| Formula | Symmetry | Case | lab value | Functional | Remark | Highest zone-center phonon [cm⁻¹] |
|---|---|---|---|---|---|---|
| Cd4S2SeTe | P-4m2 | - | - | PET-MAD-S 1.6 (machine-learned potential) | without LO-TO splitting | 265 |
| titanium dioxide(B) | - | +1% uniaxial strain parallel to [001] | TiO2 (C2/m): highest zone-centre phonon 857 cm⁻¹ (nanostructure, Raman spectroscopy) | DFT (PBEsol) | without LO-TO splitting | 829 |